{"compound": "Y3Ge2C12", "space_group": "P-3m1", "method": "rev-vdW-DF2", "net magnetization [μ_B/atom]": 0.00}
{"compound": "Ga2Ge2SeS", "space_group": "P3m1", "method": "r2SCAN+D4", "net magnetization [μ_B/atom]": 0.00}
{"compound": "CuTlTeS3", "space_group": "P2_13", "method": "r2SCAN+rVV10", "net magnetization [μ_B/atom]": 0.00}
{"compound": "ScHfCo4", "space_group": "F-43m", "method": "r2SCAN", "net magnetization [μ_B/atom]": 0.69}
{"compound": "SnZnO2", "space_group": "Pca2_1", "method": "HSE06", "net magnetization [μ_B/atom]": 0.00}
{"compound": "NaCaN4", "space_group": "I41/amd", "method": "PBEsol", "net magnetization [μ_B/atom]": 0.00}
{"compound": "PbGe5O12", "space_group": "P-31m", "method": "r2SCAN", "net magnetization [μ_B/atom]": 0.00}
{"compound": "InNaTe2", "space_group": "R-3m", "method": "HSE06", "net magnetization [μ_B/atom]": 0.00}
{"compound": "Zn2SnSiN4", "space_group": "I-4", "method": "HSE06", "net magnetization [μ_B/atom]": 0.00}
{"compound": "NiZrB2O6", "space_group": "R-3", "method": "r2SCAN", "net magnetization [μ_B/atom]": 0.00}
{"compound": "defect chalcopyrite CdAl2Te4", "space_group": "I-4", "method": "r2SCAN+rVV10", "net magnetization [μ_B/atom]": 0.00}
{"compound": "In6Ag10P7", "space_group": "P-4m2", "method": "r2SCAN", "net magnetization [μ_B/atom]": 0.00}
{"compound": "WMn15O32", "space_group": "Fmmm", "method": "r2SCAN+U", "remark": "the magnetic order is undecided", "net magnetization [μ_B/atom]": 0.06}
{"compound": "Cu26Ba3O16", "space_group": "R32", "method": "r2SCAN+U", "net magnetization [μ_B/atom]": 0.00}
{"compound": "Sc6Fe17Ga6As", "space_group": "Fm-3m", "method": "r2SCAN", "net magnetization [μ_B/atom]": 1.45}
{"compound": "Ba8Pt3Cu", "space_group": "R-3m", "method": "optB86b-vdW", "net magnetization [μ_B/atom]": 0.00}
{"compound": "InCd2SbS2", "space_group": "Imm2", "method": "HSE06", "net magnetization [μ_B/atom]": 0.00}
{"compound": "Be2SiO4 (beryllium orthosilicate)", "space_group": "Pc", "method": "r2SCAN", "net magnetization [μ_B/atom]": 0.00}
{"compound": "Au2Ag3", "space_group": "I4/mmm", "method": "r2SCAN+rVV10", "net magnetization [μ_B/atom]": 0.00}
{"compound": "TcIrMg2O6", "space_group": "P1", "method": "r2SCAN", "net magnetization [μ_B/atom]": 0.20}
{"compound": "Sn3AsTe2", "space_group": "P-3m1", "method": "PBEsol", "net magnetization [μ_B/atom]": 0.00}
{"compound": "MgGe", "space_group": "P4/mmm", "method": "r2SCAN", "net magnetization [μ_B/atom]": 0.00}
{"compound": "D019 SnFe3", "method": "r2SCAN", "net magnetization [μ_B/atom]": 2.00, "experiment": "net moment = 1.7 μB/atom (at 2 K, by SQUID magnetometry, on a single crystal)"}
{"compound": "Al2MgTe4", "space_group": "P-42m", "method": "r2SCAN+rVV10", "net magnetization [μ_B/atom]": 0.00}
{"compound": "VPt2O6", "space_group": "C2/m", "method": "r2SCAN+U", "remark": "the magnetic order is undecided", "net magnetization [μ_B/atom]": 0.00}
{"compound": "SnBeTe2", "space_group": "P3m1", "method": "r2SCAN+rVV10", "net magnetization [μ_B/atom]": 0.00}
{"compound": "CaGe2As2", "space_group": "R-3m", "method": "r2SCAN", "net magnetization [μ_B/atom]": 0.00}
{"compound": "Sb2As4Te3", "space_group": "P-3m1", "method": "r2SCAN+D4", "net magnetization [μ_B/atom]": 0.00}
{"compound": "Sc2AsS", "space_group": "R-3m", "method": "r2SCAN", "net magnetization [μ_B/atom]": 0.00}
{"compound": "Rh2LiAs", "space_group": "Fm-3m", "method": "r2SCAN", "net magnetization [μ_B/atom]": 0.00}
{"compound": "PdP2", "space_group": "Cmce", "method": "rev-vdW-DF2", "net magnetization [μ_B/atom]": 0.00}
{"compound": "OsHf2Mg", "space_group": "Fm-3m", "method": "r2SCAN", "net magnetization [μ_B/atom]": 0.00}